Ti$_{2}$ZrHfN$_{2}$ [P2$_{1}$], under biaxial strain of -3.6% in the (010) plane
functional: PBE
calculated energy band gap: 0.00 eV

NiCsBF$_{6}$ [Imma]
functional: PBE+U
E$_{form}$: -2.60 eV per atom

ZrLu [Cm], uniaxial ε_[010] = -2.4%, ε$_{⊥}$ = 0
functional: PBEsol
calculated energy band gap: 0.00 eV

Ge2N2O [Imm2], +3% uniaxial strain along [010], other dimensions held
functional: PBEsol+D3(BJ)
electron band mass: 0.33 m_0

Co$_{4}$YB [P6/mmm], spin-paired calculation
functional: PBEsol
electronic density of states near the Fermi level (within about 0.4 eV): 1.419 states/eV per atom
relative energy (reference: run with ferromagnetic initial moments): 37.75 meV per Co atom

Sn$_{2}$AuAgNi$_{4}$ [P4/mmm], under biaxial strain of -1.5% in the (001) plane
functional: PBE
unit-cell parameter a: 4.309 Å
c lattice constant: 6.397 Å
density: 10.86 g/cm3
⟨d$_{NN}$⟩: 2.681 Å
shortest center-to-vertex distance in the Ni coordination polyhedron: 2.679 Å
maximum first-shell bond length around nickel: 2.687 Å

AlSb [F-43m], +2.4% biaxial strain in the (111) plane
functional: PBEsol
directionally averaged hole effective mass (harmonic mean): 0.161 m_0
strain energy per atom: 11.52 meV per atom
half-trace of the in-plane stress tensor (compression negative): 2.565 GPa
experiment: unstrained AlSb (zincblende, F-43m): hole mass = 0.4 m_e (300 K)

GeSi3 [R3m], -3% biaxial strain in the (0001) plane
functional: PBE
volume per atom: 20.3 A^3/atom

Ga$_{4}$InP$_{4}$Sb [R3m], -1% [0001] uniaxial strain
functional: PBEsol
strain energy per atom: 0.990 meV per atom
tension-positive uniaxial stress: -1.316 GPa

BaI2 [P-62m]
functional: PBE+D3(BJ)
remark: doubtful
extraordinary minus ordinary refractive index: -0.035

Ti$_{4}$Si$_{3}$Ge [Cmmm]
functional: r2SCAN
electronic density of states near the Fermi level (within about 0.2 eV): 0.491 states/eV per atom

CrSO$_{6}$ [P4mm]
functional: PBEsol
density: 3.029 g/cm3
⟨d$_{NN}$⟩: 1.552 Å
unit-cell parameter a: 4.647 Å
c lattice constant: 4.571 Å
average S-site bond length (5 nearest neighbors): 1.572 Å

TbN [Fm-3m]
functional: PBE
volume per atom: 14.8 A^3/atom
experiment: volume = 15.01 Å³/atom (diffraction)

tetragonal CsCaIBr2 [P4/mmm, no. 123]
functional: r2SCAN
calculated energy band gap: 4.81 eV

LuYZrTa [Pmm2], at 8 GPa
functional: r2SCAN
electronic density of states near the Fermi level (within about 0.2 eV): 0.841 states/eV per atom
mean magnitude of the group velocity on the Fermi surface: 2.867 10⁵ m/s

Al$_{2}$GaInSe$_{6}$ [P-3m1]
functional: vdW-DF-cx
electronic density of states near the Fermi level (within about 0.2 eV): 0.367 states/eV per atom